Simulation summary

According to GGA-PBE, ScLaN2 [P4/mmm, No. 123] has a cell volume per atom of 15.5 Å³/atom.
According to LDA, Ag2AlGaS4 [I-4] has a lowest zone-center optical phonon frequency (negative if imaginary) of 35.51 cm^-1.
According to PET-MAD-S 1.6 (machine-learned potential), NbAgK2S4 [Fddd, No. 70] has a formation enthalpy of -1.22 eV atom⁻¹.
According to MACE-MPA-0 (machine-learned potential), rutile tin dioxide has a cell volume per atom of 12.5 Å³/atom. In the lab, SnO2 (P42/mnm) shows a volume of 11.97 Å³/atom (diffraction).
At the GGA-PBEsol level, ZnCd2S3 [P3m1, No. 156] (remark: without LO-TO splitting) shows a highest phonon wavenumber at q = 0 (without LO–TO splitting) of 326 cm^-1.
At the r²SCAN level, chromium disulfide [P-3m1, No. 164] shows a theoretical bandgap of 0.00 eV.
According to GGA-PBE, Zr3GeO8 [I-42m, No. 121] (ε_biax = -1.6% in the (001) plane) has a relative change in the (001) interplanar spacing of 1.217 %.
At the GGA-PBEsol level, MgSnN2 [P3m1] (at 20 GPa) shows a cell volume per atom of 12.4 Å³/atom.
According to GGA-PBE, grattarolaite (Fe3PO7) (ε_biax = +2.4% in the (0001) plane) (remark: not the ground state) has a cell volume per atom of 12.6 Å³/atom. When unstrained Fe3PO7 (R3m) is measured, the volume is 11.54 Å³/atom (diffraction).
At the EAM (force field) level, Cu2AgPt [Pmm2, No. 25] shows a lowest zone-center optical phonon frequency (negative if imaginary) of 60.12 cm^-1.
At the GGA-PBEsol level, Pb2SbNbO6 [Pmm2, No. 25] shows a cell volume per atom of 16.0 Å³/atom.
At the GGA-PBE level, VLiP3O10H [C2, No. 5] (remark: doubtful: it includes the strain energy of another functional's geometry) shows a formation enthalpy of -2.08 eV atom⁻¹.
According to AM05, RuPt [R-3m] (+1% biaxial strain in the (0001) plane) has a cell volume per atom of 14.3 Å³/atom.
According to r2SCAN+rVV10, SnPtS4 [P-3m1] has a theoretical bandgap of 0.79 eV.
At the HSEsol level, Ge2SbGaSe5 [P3m1, No. 156] shows a theoretical bandgap of 0.39 eV.
According to GGA-PBEsol, Na6CTe [R-3m, No. 166] has a cell volume per atom of 27.4 Å³/atom.